Ga<sub>2</sub>Al<sub>2</sub>GeO<sub>8</sub> (Cm), (001)-plane biaxial strain: +0.8%; DFT-PBE; computed electronic band gap: 2.64 eV
W4GaS8 (F-43m); GFN1-xTB (tight binding); computed electronic band gap: 0.00 eV
Al<sub>2</sub>NAs (Cm); DFT-r2SCAN (remark: doubtful: the gap is so narrow that the bands may be crossed or inverted); computed electronic band gap: 0.08 eV
Ba<sub>2</sub>BiNbO<sub>6</sub> (Amm2); DFT-PBEsol; computed electronic band gap: 0.61 eV; vs measured: Ba2BiNbO6 (double perovskite, R-3): band gap = 2.8 eV (film, 300 K, UV-vis-NIR absorption)
AlBN<sub>2</sub> (Amm2); DFT-HSE06; computed electronic band gap: 3.84 eV
Si<sub>2</sub>VMo<sub>2</sub>N<sub>5</sub> (R3m), ε_[0001] = -0.75%, uniaxial; DFT-PBEsol; computed electronic band gap: 0.00 eV
ThSb (Pm-3m); PBEsol+SOC; computed electronic band gap: 0.00 eV
Pb<sub>2</sub>HfTiO<sub>6</sub> (P4/mmm); revPBE; computed electronic band gap: 1.70 eV
HfZn<sub>2</sub> (Fd-3m), in the HfW<sub>2</sub> lattice; DFT-PBEsol; computed electronic band gap: 0.00 eV; vs measured: unstrained HfZn2 (cubic Laves, MgCu2 type, Fd-3m): band gap = 0 eV (a metal, no gap)
AlN (F-43m); DFT-HSE06; computed electronic band gap: 4.59 eV; vs measured: band gap = 5.34 eV (zincblende)
Hf<sub>2</sub>Se<sub>3</sub>Te (P2<sub>1</sub>/m); PBE+D3(BJ); computed electronic band gap: 0.00 eV
MnCl3, sheet, on the lattice of TiCl3; DFT-PBEsol; computed electronic band gap: 0.00 eV
ZrSeTe (P-6m2), in the MoSeTe lattice; TPSS; computed electronic band gap: 0.00 eV
YNbN<sub>2</sub>S (P-6m2); rSCAN; computed electronic band gap: 0.42 eV
Zn<sub>3</sub>S<sub>2</sub>Se (P3m1); PBE+D3(BJ); computed electronic band gap: 1.31 eV
hexagonal lithium iodide, -2.25% equibiaxial strain in (0001), other strain components zero; PBE+D3; computed electronic band gap: 4.60 eV; vs measured: LiI (P63mc): optical gap = 6.12 eV (film, exciton spectrum)
Na<sub>4</sub>SrSe<sub>2</sub>I<sub>2</sub> (P4/mmm); HSE06@PBE; computed electronic band gap: 3.09 eV
Ca2RuTaO6 (P4/mmm); DFT-PBE; computed electronic band gap: 0.00 eV
CuPt-ordered InGaSb<sub>2</sub> (R3m), ε_[11-20] = +1%, uniaxial; HSE06+SOC (remark: doubtful: the step to a band edge, which was taken from another method's bands, may not hold here); computed electronic band gap: 0.00 eV; vs measured: unstrained Ga0.5In0.5Sb (alloy, F-43m): band gap = 0.43 eV
rock-salt ZrN (Fm-3m), +2.25% uniaxial strain along [001]; AM05; computed electronic band gap: 0.00 eV; vs measured: unstrained ZrN (Fm-3m): band gap = 0 eV (a metal, no gap)
Zr<sub>2</sub>NbCN<sub>2</sub> (P-3m1), in the Zr<sub>2</sub>VCN<sub>2</sub> lattice; vdW-DF; computed electronic band gap: 0.00 eV
In<sub>5</sub>GaTe<sub>2</sub>Se<sub>4</sub> (P3m1), ε_[11-20] = +1%, uniaxial; PBE+D3(BJ) (remark: doubtful: the gap is so narrow that the bands may be crossed or inverted); computed electronic band gap: 0.11 eV
ZrSnSe<sub>4</sub>, atomically thin sheet, in the ZrSnS<sub>4</sub> lattice; PW91; computed electronic band gap: 0.00 eV
HfSSe (P3m1); PBE0@PBE; computed electronic band gap: 2.00 eV
AlB3N2As2 (Pmm2), at 6 GPa; HSE06@PBE (remark: doubtful: the step to a band edge, which was taken from another method's bands, may not hold here); computed electronic band gap: 1.08 eV
rutile MgF2 (P42/mnm); GW (G0W0 from PBE); computed electronic band gap: 11.13 eV; vs measured: optical gap = 11.8 eV (single crystal)
mercuric sulfate (F-43m); HSE06@PBE; computed electronic band gap: 3.56 eV; vs measured: HgSO4 (Pmn21): band gap = 4.13 eV (298 K, UV-Vis-NIR transmittance)
InAlSb<sub>2</sub> (R3m), +1.5% equibiaxial strain in (0001), other strain components zero; HSE06@PBE; computed electronic band gap: 0.88 eV
Li<sub>2</sub>BiF<sub>5</sub> (I4/m); DFT (LDA) (remark: doubtful: the cell may not be fully relaxed); computed electronic band gap: 3.91 eV
Mg<sub>3</sub>ZnSn<sub>2</sub>O<sub>8</sub> (R-3m), ε_[0001] = -0.8%, uniaxial; DFT-PBEsol; computed electronic band gap: 1.21 eV
ZrNiSi<sub>2</sub> (Pmn2<sub>1</sub>), +1.5% equibiaxial strain in (100), other strain components zero; DFT-PBE; computed electronic band gap: 0.00 eV
B<sub>4</sub>SbP<sub>3</sub> (P-43m), +3% equibiaxial strain in (110), other strain components zero; DFT-PBE; computed electronic band gap: 0.74 eV